When rhombohedral InNi$_{2}$PbO$_{6}$ (space group R3) is calculated with r²SCAN, the maximum on-site magnetic moment is 1.33 μ_B, the volume magnetization μ$_{0M}$ is 0.32 T, the abs((N_↑ − N_↓)/(N_↑ + N_↓)) at E$_{F}$ is 100 % and the energy change from FM to the most stable non-FM ordering is 5 meV per magnetic atom. We ran r²SCAN on tetragonal ZnCsF$_{4}$ (space group P4/mmm) and found that its maximum on-site magnetic moment is 0.29 μ_B, its volume magnetization μ$_{0M}$ is 0.00 T, its abs((N_↑ − N_↓)/(N_↑ + N_↓)) at E$_{F}$ is 0.00 % and its energy change from FM to the most stable non-FM ordering is -12 meV per magnetic atom. We ran r²SCAN on cubic double perovskite MoCrSr$_{2}$O$_{6}$ and found that its maximum on-site magnetic moment is 2.19 μ_B, its volume magnetization μ$_{0M}$ is 0.20 T, its abs((N_↑ − N_↓)/(N_↑ + N_↓)) at E$_{F}$ is 100 % and its energy change from FM to the most stable non-FM ordering is 144 meV per magnetic atom. We ran r²SCAN on Mn4Al11 (space group P-1) and found that its maximum on-site magnetic moment is 2.62 μ_B, its volume magnetization μ$_{0M}$ is 0.12 T and its abs((N_↑ − N_↓)/(N_↑ + N_↓)) at E$_{F}$ is 10 %. When FeCd3Zn4Sn8Sb16 (space group I-4) is calculated with r²SCAN+rVV10, the maximum on-site magnetic moment is 3.19 μ_B, the volume magnetization μ$_{0M}$ is 0.00 T and the energy change from FM to the most stable non-FM ordering is -13 meV per magnetic atom. When orthorhombic Hg$_{7}$CuRb$_{16}$F$_{32}$ (space group Pmmm) is calculated with r²SCAN0 (remark: the magnetic order is undecided), the maximum on-site magnetic moment is 0.85 μ_B and the volume magnetization μ$_{0M}$ is 0.01 T. We ran r²SCAN on cubic Ni$_{6}$Gd$_{3}$Si$_{2}$ (space group Im$\bar{3}$m) and found that its maximum on-site magnetic moment is 7.07 μ_B, its volume magnetization μ$_{0M}$ is 0.00 T, its abs((N_↑ − N_↓)/(N_↑ + N_↓)) at E$_{F}$ is 0.00 % and its energy change from FM to the most stable non-FM ordering is -13 meV per magnetic atom. We ran r²SCAN+rVV10 on half-Heusler NiTiSb and found that its maximum on-site magnetic moment is 0.41 μ_B, its volume magnetization μ$_{0M}$ is 0.00 T, its abs((N_↑ − N_↓)/(N_↑ + N_↓)) at E$_{F}$ is 0.00 % and its energy change from FM to the most stable non-FM ordering is -7 meV per magnetic atom. When hexagonal Ni$_{6}$La$_{2}$Ca (space group P6/mmm) is calculated with r²SCAN (remark: the magnetic order is undecided), the maximum on-site magnetic moment is 0.32 μ_B, the volume magnetization μ$_{0M}$ is 0.00 T, the abs((N_↑ − N_↓)/(N_↑ + N_↓)) at E$_{F}$ is 0.00 % and the energy change from FM to the most stable non-FM ordering is -2 meV per magnetic atom. When tetragonal PtGd$_{2}$BaO$_{5}$ (space group P4/mbm) is calculated with r²SCAN, the maximum on-site magnetic moment is 6.84 μ_B, the volume magnetization μ$_{0M}$ is 0.00 T and the energy change from FM to the most stable non-FM ordering is -3 meV per magnetic atom. When La28Pd11Ge (space group Cm) is calculated with r²SCAN, the maximum on-site magnetic moment is 0.21 μ_B, the volume magnetization μ$_{0M}$ is 0.00 T and the abs((N_↑ − N_↓)/(N_↑ + N_↓)) at E$_{F}$ is 1 %. We ran r²SCAN+rVV10 on tetragonal MnBaSbF (space group P4/nmm) and found that its maximum on-site magnetic moment is 4.17 μ_B, its volume magnetization μ$_{0M}$ is 0.00 T and its energy change from FM to the most stable non-FM ordering is -328 meV per magnetic atom. In experiments on it, the ordered moment is 3.66 μB (for Mn, at 4 K, by neutron diffraction, on a powder). When trigonal CoBaO$_{2}$ (space group P3$_{1}$21) is calculated with r²SCAN, the maximum on-site magnetic moment is 2.22 μ_B, the volume magnetization μ$_{0M}$ is 0.00 T and the energy change from FM to the most stable non-FM ordering is -125 meV per magnetic atom. When orthorhombic Mo$_{11}$W$_{12}$CrO$_{48}$ (space group Cmmm) is calculated with r²SCAN+U, the maximum on-site magnetic moment is 2.52 μ_B, the volume magnetization μ$_{0M}$ is 0.66 T and the energy change from FM to the most stable non-FM ordering is 2 meV per magnetic atom. When MnWO4 (space group P2/c) is calculated with r²SCAN+U, the maximum on-site magnetic moment is 4.18 μ_B, the volume magnetization μ$_{0M}$ is 0.00 T and the energy change from FM to the most stable non-FM ordering is -6 meV per magnetic atom. Experimentally, it has an ordered moment of 4.6 μB (for Mn, at a low temperature, by neutron powder diffraction, on a polycrystal). When tetragonal Mg$_{2}$BaLi$_{4}$ (space group I4/mmm) is calculated with r²SCAN+rVV10 (remark: the magnetic order is undecided), the maximum on-site magnetic moment is 0.07 μ_B, the volume magnetization μ$_{0M}$ is 0.03 T and the abs((N_↑ − N_↓)/(N_↑ + N_↓)) at E$_{F}$ is 4 %.